Benchmark for LaY2Ni9 (R-3m)

### Lattice constant a
| source | value | notes |
|---|---|---|
| r2SCAN | 4.973 Å | calculated |
| measured | 5.02 Å | 3R, PuNi3 type, XRD refinement |
| measured | 5.034 Å | X-ray diffraction |

### Lattice constant c
| source | value | notes |
|---|---|---|
| r2SCAN | 24.25 Å | calculated |
| measured | 24.507 Å | X-ray diffraction |
| measured | 24.48 Å | 3R, PuNi3 type, XRD refinement |